DFT results

formula; space group; system; functional; V/N [Å3/atom]; measured
corundum-type Mg4Ta2O9; -; ε_biax = -0.75% in the (0001) plane; r2SCAN; 10.6; unstrained Mg4Ta2O9 (P-3c1): volume = 10.82 Å³/atom (diffraction)
triclinic C8H16N2O8S2; P-1, #2; -; rVV10; 9.0; volume = 9.32 Å³/atom (295 K, diffraction)